Formula & Space group & System & Functional & Remark & Result & measured \\
\hline
AgBrCl & - & two-dimensional crystal & PBEsol & doubtful & electron work function 6.14 eV & - \\
Y2Pt3ZnGa4 & P-4m2 & - & r2SCAN+SOC & - & electronic DOS in a window of about ±0.4 eV centered on the Fermi energy 0.471 states/eV per atom & - \\
Hf3Co2Si4 & No. 12 & (1 1 0) facet, film 10.7 angstroms in thickness & PBEsol & - & electronic DOS in a window of about ±0.2 eV centered on the Fermi energy 0.632 states/eV per atom & - \\
In2ScY2 & No. 127 & - & HSE06 & doubtful: it includes the strain energy of another functional's geometry & formation energy per atom -0.54 eV atom⁻¹ & - \\
Ru4IrRhCo8 & Pm & - & SevenNet-0 (machine-learned potential) & - & maximum zone-centre vibrational frequency of the computational cell 291.9 cm^-1; formation energy referenced to the R3m phases of Ru2IrCo4 and Ru2RhCo4 -1.406 meV/atom & - \\
BiPt2SbAs2 & No. 4 & - & SevenNet-l3i5 (machine-learned potential) & - & speed of sound (shear waves, polycrystal) 1.565 km s⁻¹; ΘD (elastic) 188.7 K & - \\
VCl3 & P-31m & neutral Cl vacancy, 24-atom cell, V-rich & LDA & doubtful: it includes the strain energy of another functional's geometry & formation energy E_f 1.01 eV & - \\
AgPt2 & No. 11 & - & r²SCAN & - & V/N 15.8 A^3/atom & - \\
chalcopyrite ZnSiAs2 & - & selenium at the zinc position (SeZn), substituted fraction x = 1/10 & PBEsol & - & ΔE_sub 2.27 eV & - \\
PdK2S2 & No. 55 & (1 0 0) facet, film 10.2 angstroms in thickness & PET-OMAD-S (machine-learned potential) & - & surface energy 0.54 J m-2 & - \\
Zn8Pt2Mn & No. 71 & (0 1 0) facet, film 10.5 angstroms in thickness & optB88-vdW & not the ground state & electron work function 4.21 eV & - \\
GaIn2Zn2Ge & No. 1 & - & PBEsol & - & electronic DOS in a window of about ±0.4 eV centered on the Fermi energy 0.354 states/eV per atom; formation energy referenced to the C2/m phases of ZnInGa and ZnInGe -2.392 meV/atom & - \\
β-PbO2 & P42/mnm & (001) surface, 5.1 Å film & SCAN & - & ionisation energy 6.65 eV & - \\
BiSn2Pd9 & No. 123 & - & r²SCAN & - & electronic DOS in a window of about ±0.4 eV centered on the Fermi energy 0.339 states/eV per atom & - \\
Mo2Se3Te & No. 160 & neutral tellurium vacancy (VTe), 24-atom simulation cell & HSE06 & - & computed largest energy gap near the Fermi level 0.786 eV; computed energy of the lowest unoccupied state relative to the highest occupied state 0.786 eV & Mo2Se3Te (alloy, P63/mmc): optical gap = 1.42 eV (1 layer, photoluminescence peak) \\
Cd8S6TeSe & No. 6 & - & HSE06 & - & median of the energy distribution of optical transitions 6.519 eV; formation energy referenced to the R3m phases of Cd4S3Te and Cd4S3Se 0.625 meV/atom & - \\
PtSe & No. 194 & - & SCAN & - & electronic DOS in a window of about ±0.4 eV centered on the Fermi energy 0.533 states/eV per atom & - \\
Fe5Pt4Pd & P2/m & - & PET-OMat-S (machine-learned potential) & without LO-TO splitting & maximum zone-center phonon frequency (no LO-TO splitting) 278 cm^-1 & - \\
SnGa4AlLa3O14 & No. 143 & - & HSE06 & - & V/N 13.2 A^3/atom & - \\
MgZr3 & P4/mmm & neutral Zr vacancy (next to 12 Zr), 36-atom cell & r²SCAN & - & electronic DOS in a window of about ±0.4 eV centered on the Fermi energy 0.995 states/eV per atom & - \\
NiZrHf2 & No. 62 & - & PBEsol & - & formation energy per atom -0.23 eV atom⁻¹ & - \\
Ru2P3N & No. 6 & - & PBEsol & - & formation energy per atom -0.33 eV atom⁻¹ & - \\
Au2BaSiSe4 & No. 23 & (0 0 1) facet, film 12.4 angstroms in thickness & r2SCAN+rVV10 & doubtful: it includes the strain energy of another functional's geometry & surface energy 0.43 J m-2 & - \\
Au5Ba4Ge3 & No. 8 & neutral germanium vacancy (VGe) (next to 3 Au and 1 Ge), 36-atom simulation cell & PBEsol & - & electronic DOS in a window of about ±0.4 eV centered on the Fermi energy 0.412 states/eV per atom & - \\